Computed values

Experimentally, AgCl (Fm-3m) has a volume of 21.33 Å³/atom (diffraction). rock-salt AgCl (Fm-3m) was studied in GFN1-xTB (tight binding), where its volume equals 21.7 Å³ per atom. Within PW91, β-elemental tin (under 2 GPa pressure) is found to have a density of states within about 0.2 eV of the Fermi level of 0.484 states/eV per atom, a mean Fermi velocity of 12.67 10⁵ m/s, a Drude plasma energy (mean over directions) of 9.058 eV, a Drude plasma energy (in the basal plane) of 9.368 eV, a Drude plasma energy (along c) of 8.402 eV and a resistivity times mean free path, ρλ (mean over directions) of 8.357 10⁻¹⁶ Ω m². half-Heusler MgPtSb was studied in revTPSS, where its density of states within about 0.2 eV of the Fermi level equals 0.405 states/eV per atom and its mean Fermi velocity equals 8.272 10⁵ m/s. K2MgF4 (I4/mmm) was studied in SevenNet-l3i5 (machine-learned potential) (remark: without LO-TO splitting), where its highest zone-center phonon frequency equals 442 cm⁻¹. wurtzite GeC (P63mc) was studied in DFT (PBEsol), where its volume equals 12.0 Å³ per atom. Experimentally, BaPd2As2 (I4/mmm) has a = 4.486, c = 10.315 Å (high-temperature form, ThCr2Si2 type). ThCr2Si2-type BaPd2As2 was studied in r2SCAN meta-GGA, where its density equals 7.765 g/cm³, its mean distance to the nearest neighbour equals 2.753 Å, its lattice constant a equals 4.494 Å, its lattice constant c equals 10.59 Å and its mean distance from the Ba site to its 16 nearest neighbours equals 3.471 Å. Within PBE0@PBE, antifluorite disodium selenide (Fm-3m) ((111) biaxial strain, ε = +0.5%) is found to have a calculated smallest direct gap of 3.612 eV. In the lab, HfSiO4 (amorphous) shows a band gap of 6.0 eV. hafnon (hafnium(IV) silicate) was studied in DFT (PBE), where its calculated band gap equals 5.25 eV.